{"compound": "ordered Sn0.5Ge0.5Te", "space_group": "Cm, No. 8", "system": "+1.5% isotropic strain within the (001) plane", "method": "PBE", "calculated E_g^dir [eV]": 0.477}
{"compound": "WMoSe4", "space_group": "P-6m2", "method": "LDA", "calculated E_g^dir [eV]": 1.291, "measured": "WMoSe4 (alloy, P63/mmc): smallest direct gap 1.6 eV (80 K, reflectance)"}
{"compound": "Ba3ZrTi2O9", "space_group": "Amm2, No. 38", "system": "+2% isotropic strain within the (001) plane", "method": "PBEsol", "energy relative to the unstrained structure [meV/atom]": 10.94, "mean in-plane stress σ_∥ (positive = tensile) [GPa]": 6.386}
{"compound": "SnF2Br2", "space_group": "Cmmm, No. 65", "system": "-2.4% isotropic strain within the (010) plane", "method": "r2SCAN+D3(BJ)", "m_e* [m_e]": 0.41}
{"compound": "ZnO", "system": "ultrathin sheet", "method": "PBE", "valence band maximum below the vacuum level [eV]": 4.28}
{"compound": "Ge3S2Se4", "space_group": "P-3m1, No. 164", "method": "rev-vdW-DF2", "mean atomic volume [Å3/atom]": 21.9}
{"compound": "TlGeI3", "space_group": "Cmcm, No. 63", "method": "HSE06@PBE", "calculated E_g^dir [eV]": 2.403}
{"compound": "CaAl2SnO6", "space_group": "R32", "system": "at 10 GPa", "method": "vdW-DF-cx", "m_e* [m_e]": 0.33}
{"compound": "CoRhNiAl3", "space_group": "P4mm, No. 99", "method": "LDA", "mean density of states in a window of roughly ±0.2 eV centred on E_F [states/eV per atom]": 0.535, "spin polarization near the Fermi level [%]": 4.27, "highest spin magnetic moment among all atomic sites [Bohr magnetons]": 0.228}
{"compound": "Hf2ZrS5Se", "system": "ultrathin sheet", "method": "SCAN", "electron affinity χ [eV]": 5.14}
{"compound": "GaAlN2", "space_group": "R3m", "system": "-0.75% uniaxial strain along [11-20]", "method": "SevenNet-0+D3(BJ) (machine-learned potential)", "mean atomic volume [Å3/atom]": 10.9}
{"compound": "Ga2Se2Te", "system": "ultrathin sheet, using the Sb2Se2Te cell parameters", "method": "PBEsol", "remark": "doubtful", "mean density of states in a window of roughly ±0.2 eV centred on E_F [states/eV per atom]": 0.525}
{"compound": "Hf2Sb2TeSe", "space_group": "P2_1/m, No. 11", "system": "at 3 gigapascals", "method": "r²SCAN", "mean atomic volume [Å3/atom]": 24.7}
{"compound": "InGaAl2N4", "space_group": "Pm", "system": "+1.5% uniaxial strain along [100]", "method": "PET-OMAD-S+D3(BJ) (machine-learned potential)", "mean atomic volume [Å3/atom]": 11.8}
{"compound": "K3PCl6", "space_group": "Fm-3m, No. 225", "method": "PBEsol", "m_h* (harmonic average over directions) [m_e]": 1.355}
{"compound": "Mo6TlSe8", "space_group": "R-3", "method": "r²SCAN", "lattice constant a [Å]": 9.717, "lattice constant c [Å]": 12.25, "crystallographic density D_x [g/cm^3]": 7.019, "avg. NN distance r_NN [Å]": 2.578}
{"compound": "HfTi2V2N5", "space_group": "R-3m", "system": "-0.8% uniaxial strain along [0001]", "method": "PBEsol", "mean atomic volume [Å3/atom]": 9.4}
{"compound": "TaVO5", "space_group": "Cmcm, No. 63", "method": "r²SCAN", "mean atomic volume [Å3/atom]": 15.9, "measured": "TaVO5 (Pnma): volume 16.19 Å³/atom (diffraction)"}
{"compound": "HfSnGe2O8", "space_group": "I-4", "system": "+1.6% uniaxial strain along [001]", "method": "PW91", "m_e* [m_e]": 0.29}
{"compound": "WTeO3Se3", "space_group": "Cmm2, No. 35", "system": "at 3 gigapascals", "method": "LDA", "mean atomic volume [Å3/atom]": 23.3}
{"compound": "CoPd2Si6", "space_group": "Immm, No. 71", "method": "PBEsol", "mean atomic volume [Å3/atom]": 14.5}
{"compound": "SnPS3", "system": "ultrathin sheet", "method": "HSE06@PBE", "valence band maximum below the vacuum level [eV]": 6.25}
{"compound": "BaHfH6", "space_group": "C2/m, No. 12", "method": "LDA", "crystallographic density D_x [g/cm^3]": 7.387, "avg. NN distance r_NN [Å]": 2.029, "lattice constant a [Å]": 6.809, "b-axis lattice constant [Å]": 3.354, "lattice constant c [Å]": 7.167, "∠(a, c) of the conventional cell [deg]": 117.9}
{"compound": "cubic GeTe", "space_group": "Fm-3m", "method": "PBEsol", "mean atomic volume [Å3/atom]": 25.8, "measured": "volume 26.81 Å³/atom (diffraction)"}
{"compound": "Hf2ZrSe4Te2", "space_group": "C2/m, No. 12", "system": "+4.5% isotropic strain within the (100) plane", "method": "PBE+D3(BJ)", "energy relative to the unstrained structure [meV/atom]": 21.16, "mean in-plane stress σ_∥ (positive = tensile) [GPa]": 2.717}
{"compound": "TaWSSe3", "space_group": "P3m1, No. 156", "method": "PBE+D3(BJ)", "enthalpy of formation [eV/atom]": -0.74}
{"compound": "W2Mo2GeSi7", "space_group": "P4mm", "method": "LAK", "enthalpy of formation [eV/atom]": -0.24}
{"compound": "Cd2BiCl", "space_group": "R-3m, No. 166", "method": "AM05", "mean atomic volume [Å3/atom]": 27.5}
{"compound": "CaMgSn2", "space_group": "P4/mmm, No. 123", "method": "LAK", "mean density of states in a window of roughly ±0.2 eV centred on E_F [states/eV per atom]": 0.399}
{"compound": "In4P2AsSb", "space_group": "P-4m2, No. 115", "system": "at 6 gigapascals", "method": "PBE+D4", "mean atomic volume [Å3/atom]": 26.3}
{"compound": "baddeleyite-type TiO2", "space_group": "P21/c", "system": "-1.5% biaxial strain in the (010) plane", "method": "revPBE", "m_e* [m_e]": 1.47, "measured": "unstrained TiO2 (anatase, I41/amd): electron mass 1 m_e (approximate)"}
{"compound": "ZnPtO3", "space_group": "Cmcm, No. 63", "system": "at 4 gigapascals", "method": "revPBE", "mean atomic volume [Å3/atom]": 10.6}